DFT results

Formula  Symmetry  System  Method  Remark  Volume [Å³/atom]  lab value
Mg2GeSnO6  Cc  +1% biaxial strain in the (100) plane  MACE-MPA-0 (machine-learned potential)  -  13  -
Al₃In₂Sc₂N₇  R3m  under biaxial strain of -1% in the (0001) plane  r²SCAN  -  10  -
GeSiO₄  Cm  ordering with Cm symmetry, 75% of pairs unlike  GGA-PBE  -  19  -
CdSiNSb  P3m1  at 1 GPa  PET-OMAD-S+D3(BJ) (machine-learned potential)  -  20  -
WSeS  P-3m1  -  PET-OMAD-S+D3(BJ) (machine-learned potential)  -  18  -
WLa₂O₆  Ccce  -  PET-OMAD-S (machine-learned potential)  -  16  WLa2O6 (Pmn21): volume 15.04 Å³/atom (298 K, diffraction)
AlBN2  P-3m1  -  optB86b-vdW  -  11  -
GaIn₂Lu  P4/mmm  uniaxial [100] strain of +0.8%  RPBE  -  24  -
Ni₃PtRu₃Fe  P4̄m2  -  PET-OMat-S (machine-learned potential)  -  13  -
OsTiSb  P31m  -  r²SCAN  -  18  -
Cu₂Ca₃O₄Cl₂  I4/mmm  under biaxial strain of +0.5% in the (001) plane  GGA-PBE  -  15  -
SnAuLi₂  F4̄3m  under biaxial strain of +2.4% in the (111) plane  GGA-PBEsol  -  17  unstrained SnAuLi2 (F-43m): volume 16.68 Å³/atom (diffraction)
Pd₃YGe  P4mm  under biaxial strain of +3% in the (001) plane  PET-MAD-S 1.6 (machine-learned potential)  -  19  -
Heusler SnAg₂Li  Fm3̄m  -  r²SCAN  -  18  volume 17.90 Å³/atom (293 K, diffraction)
rhombohedral bismuth ferrite  -  -  PET-OMat-S (machine-learned potential)  not the ground state  13  volume 12.48 Å³/atom (diffraction)
PtS2  P-3m1  -1.6% uniaxial strain along [1-100]  PET-MAD-S 1.6+D3(BJ) (machine-learned potential)  doubtful: it relaxed to a cell whose proportions differ from the given one's by over 8%  18  unstrained PtS2 (P-3m1): volume 18.26 Å³/atom (diffraction)
Pb₂Sb₂O₅  P3̄m1  -  r2SCAN+rVV10  -  16  -
Al₃B₄N₆P  Imm2  under biaxial strain of +1% in the (100) plane  MACE-MPA-0 (machine-learned potential)  -  9  -
BiPb  C2/m  uniaxial [100] strain of -1%  PET-OMAD-S (machine-learned potential)  doubtful: it relaxed to a cell whose proportions differ from the given one's by over 8%  33  -
layered perovskite Sr2MoO4  I4/mmm  -  PET-OMat-S (machine-learned potential)  -  15  -
InN (indium nitride)  -  -  GFN1-xTB (tight binding)  -  17  volume 15.39 Å³/atom (diffraction)
L10 PdPt  -  under biaxial strain of -1.5% in the (001) plane  revTPSS  -  15  -
PtHfSi₂  Pmma  -  GGA-PBE  -  16  -
SiO2  C2/c  -3% uniaxial strain along [001]  PET-MAD-S 1.6+D3(BJ) (machine-learned potential)  -  13  unstrained SiO2 (C2/c): volume 17.22 Å³/atom (diffraction)